1. paramelaconite (Cu₄O₃): PBE0 calculated energy band gap 3.25 eV; vs experiment: Cu4O3 (I41/amd): optical gap 1.37 eV (the onset of strong absorption, above a weaker tail, at room temperature, by optical absorption, on a film)